DFT results

Ru2B3 (space group P63/mmc), under an applied pressure of 5 GPa | r2SCAN meta-GGA | average volume per atom 9.2 A^3/atom; vs observed: Ru2B3 (P63/mmc) at ambient pressure: volume 9.36 Å³/atom (diffraction)
Cu2AgRu3 (space group P3m1) | r2SCAN meta-GGA | average volume per atom 13.7 A^3/atom
NiGeO3 (space group R32), R32 order with 75% unlike pairs | DFT (PBEsol) | average volume per atom 9.5 A^3/atom
PbSnMo6 (space group P4/mmm) | r2SCAN+rVV10+SOC | average volume per atom 16.8 A^3/atom
Fe2LaSrO5 (space group P4/mmm) | r2SCAN+rVV10 | average volume per atom 12.9 A^3/atom
Al3PtNi2 (space group P3m1), -0.5% equibiaxial strain in (10-10) | rVV10 | average volume per atom 13.9 A^3/atom
MoRu2Ni (space group P4/mmm) | MACE-MPA-0 (machine-learned potential) | average volume per atom 13.5 A^3/atom
ZrMoWO8 (space group Cm) | DFT (PBEsol) | average volume per atom 16.6 A^3/atom
AgDySe2 (space group R-3m) | DFT (PBEsol) | average volume per atom 22.8 A^3/atom
In3B3N4P2 (space group P3m1) | rev-vdW-DF2 | average volume per atom 12.9 A^3/atom
TaNiSr2O6 (space group Fm-3m), spin-restricted | optB88-vdW | average volume per atom 12.2 A^3/atom
Mn3Co4Ge (space group P4/mmm) | r2SCAN meta-GGA | average volume per atom 11.6 A^3/atom
Zn2OCl2 (space group Fddd), +0.5% uniaxial deformation along [001] | DFT (PBEsol) | average volume per atom 16.6 A^3/atom
Ga3Co4V (space group Cmcm) | PET-OMat-S (machine-learned potential) | average volume per atom 12.0 A^3/atom
ScGa2N3 (space group Amm2) | DFT (PBEsol) | average volume per atom 11.7 A^3/atom
SrP3 (space group C2/m), under an applied pressure of 3 GPa | DFT (PBEsol) | average volume per atom 20.1 A^3/atom